DFT results

Crystal  Space group  Method  Remark  Bulk modulus [GPa]  measured
hexagonal close-packed Ru  -  vdW-DF3-opt2  -  331  bulk modulus = 320.8 GPa (300 K)
CsCl-type AgLa  -  optB88-vdW  -  55  bulk modulus = 48.9 GPa (270 K, from measured elastic constants)
MnP-type NiSi  Pnma  LDA  -  195  bulk modulus = 165 GPa (powder, 300 K, synchrotron X-ray diffraction in a diamond anvil cell)
B2 CsCl  -  optB88-vdW  -  20  bulk modulus = 18.27 GPa (CsCl structure, 298 K, from single-crystal elastic constants)
chalcopyrite GaCuTe₂  -  r²SCAN+rVV10  -  58  bulk modulus = 51.5 GPa (from speeds of sound)
diamond cubic Si  Fd3̄m  LDA  -  96  bulk modulus = 97.83 GPa (single crystal, from elastic constants)
CsSCN  Pnma  HSE06+D3  -  15  bulk modulus = 13.2 GPa (adiabatic)
gillespite (FeBaSi₄O₁₀)  -  r²SCAN0  -  93  bulk modulus = 62 GPa (gillespite I (tetragonal), single crystal, isothermal, static compression)
skutterudite CoAs₃  -  PET-OMAD, Reuss's bound at 300 K, on a structure that the potential relaxed and DFT didn't  -  116  bulk modulus = 101 GPa (skutterudite)
α-Bi₂Se₃  -  rVV10, Reuss's bound, as under hydrostatic pressure  -  36  bulk modulus = 53 GPa (rhombohedral tetradymite, 300 K, high-pressure powder XRD)
hexagonal WC  P-6m2  AM05  -  415  bulk modulus = 397 GPa (powder, synchrotron XRD in a diamond anvil cell)
FeNbSb half-Heusler  -  r²SCAN+D3  -  185  -
Be₁₂Ti  I4/mmm  B3LYP  -  130  bulk modulus = 123 GPa
α-Ti  P6₃/mmc  AM05  -  118  bulk modulus = 105.1 GPa (isothermal)
rock-salt SrSe  Fm-3m  optB88-vdW  -  45  bulk modulus = 45 GPa
triclinic CuWO4  P-1  PBE+U  -  78  bulk modulus = 139 GPa
YbTe  Fm-3m  revTPSS  -  44  bulk modulus = 46 GPa (298 K)
crocoite (CrPbO₄)  -  PBE, Reuss's bound, as under hydrostatic pressure  -  27  bulk modulus = 57 GPa (powder, 295 K, X-ray diffraction in a diamond cell)
CuH  P6₃mc  MS2  -  121  bulk modulus = 72 GPa (wurtzite, powder, equation of state from earlier experiment)
bixbyite In₂O₃  Ia3̄  HSE06+D3  -  181  bulk modulus = 178.9 GPa (cubic)
RuO2  Pa-3  RPBE  -  260  bulk modulus = 399 GPa (cubic Pa-3)
Pt  Fm-3m  PBE  -  249  bulk modulus = 278.3 GPa (298 K, isothermal)
1T-VSe₂  P3̄m1  PBE+U, Reuss's bound, as under hydrostatic pressure  -  3  bulk modulus = 46.5 GPa (1T trigonal, 300 K, high-pressure powder x-ray diffraction)
B₄C  Cm  PET-MAD, Reuss's bound at 300 K, on a structure that the potential relaxed and DFT didn't  -  214  B4C (R-3m): bulk modulus = 234.9 GPa (ceramic, 298 K, ultrasonic)
AlSb  F4̄3m  PBE+D3  -  54  bulk modulus = 58.2 GPa (zincblende)
ScNdO₃  Pnma  r2SCAN  -  174  -
rock-salt AgBr  -  PBE0  -  39  bulk modulus = 40.5 GPa (300 K)
CsCl-type CsBr  Pm-3m  vdW-DF3-opt2  -  18  bulk modulus = 15.8 GPa (295 K, average of room-temperature measurements in Landolt-Börnstein)
Mn₃O₄  I4₁/amd  r²SCAN+D3, under hydrostatic pressure  D3 may have made this false  145  bulk modulus = 134 GPa (tetragonal spinel, powder, high-pressure XRD)
orthorhombic perovskite GaLaO₃  -  MS2  -  173  bulk modulus = 165 GPa (second-order Birch-Murnaghan fit to published V-P data)
rock-salt SnTe  Fm-3m  revPBE+D3  -  48  bulk modulus = 43.5 GPa (cubic, 300 K)
LiN3  C2/m  vdW-DF-cx  -  35  bulk modulus = 19.1 GPa (equation of state)